Computed values

Task: estimate the PBE0@PBE result for ordered Ga0.5Al1.5O3 (space group R-3) (-3% axial strain in the [0001] direction).
Answer: calculated lowest direct band-gap energy E_dir 7.597 eV
In experiments on Ga0.5Al1.5O3 (alloy, R-3c), the band gap is 7.88 eV (film, XPS energy-loss onset).

Q: What does HSE06 give for diamond (C)?
A: The calculated lowest direct band-gap energy E_dir is 6.975 eV.
Measurements on C (Fd-3m) find a smallest direct gap of 7.02 eV (diamond, single crystal, 295 K, type IIb, optical).

Task: estimate the PBE0@PBE result for sinoite (Si2N2O) (+2.4% (010) biaxial strain).
Answer: calculated lowest direct band-gap energy E_dir 6.807 eV

Q: What does r2SCAN give for B2AsN (space group P-4m2)?
A: The calculated lowest direct band-gap energy E_dir is 0.154 eV.